Calculated properties

compound & space group & system & method & remark & result & observed \\
\hline
Cu2ZnSnS4 & I-42m & - & PBE+D3 & - & total energy with respect to the I$\bar{4}$ structure 2.86 meV atom⁻¹ & - \\
Si$_2$CN$_4$ & Aea2 & (001) plane strained biaxially by -2.4% & GGA-PBEsol & - & elastic strain energy 16.94 meV atom⁻¹; ⟨σ$_∥$⟩ (tension positive) -7.036 GPa & - \\
GaInCu$_2$O$_4$ & P2/m & - & GW (G₀W₀@PBEsol) & - & calculated bandgap 1.86 eV & - \\
Hf2TiMoO8 & Cm & - & PW91 & - & V/N 13.8 Å³/atom & - \\
CsCl-type CoSi & Pm-3m & - & GGA-PBE & - & V/N 10.9 Å³/atom & - \\
lonsdaleite silicon & - & [1$\bar{1}$00] axis strained by +1%, remaining dimensions unchanged & PBE0 & - & calculated smallest valence-to-conduction band gap at the same k-point 2.356 eV & Si (Fd-3m): smallest direct gap = 3.35 eV (298 K, unstrained, E0' transition at zone centre) \\
Mg₂GeZnS₄ & P4mm & +3% shear, axes [100] and [001] & r²SCAN & doubtful: the cells may differ in a second way, such as a distortion that only some of them made, so their differences needn't come from the stated change & D(E) averaged from about 0.2 eV below to about 0.2 eV above E$_F$ 0.026 states/eV per atom; elastic strain energy 0.471 meV atom⁻¹ & - \\
Nb$_4$TaN$_5$ & Amm2 & (001) plane strained biaxially by +0.75% & r²SCAN & - & V/N 11.0 Å³/atom & - \\
MoWS$_4$ & - & 2D sheet & r²SCAN & - & electron affinity (EA) 4.22 eV & - \\
AlYIn$_2$N$_4$ & I$\bar{4}$2m & - & HSE06@PBE & - & calculated smallest valence-to-conduction band gap at the same k-point 2.352 eV & - \\
Hf$_2$SrBaO$_6$ & P4/mmm & (100) plane strained biaxially by +1% & GGA-PBEsol & - & length of lattice vector c 8.332 angstrom; volumetric mass density 7.897 g/cm^3; mean nearest-neighbour (NN) spacing 2.235 angstrom; min. Hf–1NN distance 2.054 angstrom; maximum first-shell Hf–neighbour separation r$_{max}$ 2.112 angstrom; strain perpendicular to the (100) plane -0.439 % & - \\
PdPtGe2 & Pmn21 & - & GGA-PBE & - & formation energy per atom -0.44 eV/atom & - \\
HfF$_2$I$_2$ & Cmmm & uniaxial strain ε = -0.8% along [100] & SevenNet-l3i5+D3(BJ) (machine-learned potential) & - & V/N 30.9 Å³/atom & - \\
Sn$_2$AgAuLi$_2$ & P$\bar{6}$m2 & (0001) plane strained biaxially by +1% & rSCAN & - & D(E) averaged from about 0.2 eV below to about 0.2 eV above E$_F$ 0.255 states/eV per atom & - \\
Ni$_2$Pd$_3$Sb$_2$ & Ibam & - & GGA-PBE & - & a 6.699 angstrom; b-axis length 11.96 angstrom; length of lattice vector c 5.564 angstrom & - \\
BaMnSb2 & I4/mmm & +1.2% biaxial strain in the (001) plane & GGA-PBE & not the ground state & net spin moment 1.05 μB per atom & - \\
Ti$_4$CuLiS$_8$ & F$\bar{4}$3m & uniaxial strain ε = -1% along [111] & GFN1-xTB (tight binding) & - & D(E) averaged from about 0.4 eV below to about 0.4 eV above E$_F$ 0.920 states/eV per atom; elastic strain energy 0.419 meV atom⁻¹; tension-positive uniaxial stress -0.863 GPa & - \\
diamond (carbon) & - & - & r²SCAN & - & V/N 5.6 Å³/atom & volume = 5.67 Å³/atom (313 K, diffraction) \\
SnGe & Pmma & shear strain of +0.75% between the [100] and [010] directions & GGA-PBE & - & lowest optical phonon frequency at Γ (imaginary shown as negative) 48.64 1/cm & - \\
copper(I) iodide & P3m1 & +2% biaxial strain in (0001), no Poisson relaxation & MACE-MPA-0+D3(BJ) (machine-learned potential) & - & elastic strain energy 4.692 meV atom⁻¹; ⟨σ$_∥$⟩ (tension positive) 1.408 GPa & - \\
NbTi$_7$C$_4$ & R3m & (10$\bar{1}$0) plane strained biaxially by +2.4% & GGA-PBE & - & length of lattice vector c 15.31 angstrom; volumetric mass density 4.730 g/cm^3; mean nearest-neighbour (NN) spacing 2.109 angstrom; min. Ti–1NN distance 2.082 angstrom; maximum first-shell Ti–neighbour separation r$_{max}$ 2.147 angstrom; strain perpendicular to the (10$\bar{1}$0) plane -1.659 % & - \\
AlGa$_2$N$_3$ & P3m1 & uniaxial strain ε = +1.6% along [0001] & GGA-PBEsol & - & static k value 9.8 & - \\
MgNb2Se6 & P42/mnm & - & GGA-PBE & - & formation energy per atom -0.65 eV/atom & - \\
GdYBr6 & - & sheet, -1% biaxial strain in its plane & GGA-PBE & - & E$_{vac}$ − E$_{VBM}$ 7.52 eV & - \\
Al$_2$GaN$_3$ & I$\bar{4}$m2 & - & GW (G₀W₀@PBE) & - & calculated smallest valence-to-conduction band gap at the same k-point 4.738 eV & Al2GaN3 (alloy, P63mc): band gap = 4.87 eV (film, optical transmittance and reflectance) \\
Re$_3$S$_4$Se$_2$ & - & 2D sheet & GGA-PBEsol & doubtful & work function Φ 4.08 eV & - \\
RhRu$_5$ & Pmm2 & uniaxial strain ε = +3% along [100] & PET-OMAD-S (machine-learned potential) & - & V/N 13.5 Å³/atom & - \\
wurtzite zinc selenide & P6$_3$mc & (0001) plane strained biaxially by +3% & GLLB-SC & - & calculated bandgap 2.12 eV & unstrained ZnSe (wurtzite, P63mc): band gap = 2.83 eV (300 K, direct) \\
Cs2AgAsBr6 & Fm-3m & - & GGA-PBEsol & - & elastic tensor component C$_{44}$ 10.29 GPa; isotropic Poisson ratio (VRH) 0.320; longitudinal acoustic velocity (polycrystalline average) 3.067 km s⁻¹; polycrystalline shear wave velocity 1.579 km s⁻¹; elastic-constant Debye temperature T$_D$ 166.6 K & - \\
TiSnSi$_2$O$_8$ & Pmmm & - & RPBE & - & harmonic average of the effective mass of holes over crystal directions 1.935 m_0 & - \\
α-zinc phosphide & P4$_2$/nmc & (100) plane strained biaxially by +3% & PET-OMat-S (machine-learned potential) & - & elastic strain energy 12.81 meV atom⁻¹; ⟨σ$_∥$⟩ (tension positive) 3.533 GPa & - \\
Pt$_2$Ta$_2$SSe$_7$ & Pm & (001) plane strained biaxially by +0.75% & PBE+D3(BJ) & - & V/N 20.8 Å³/atom & - \\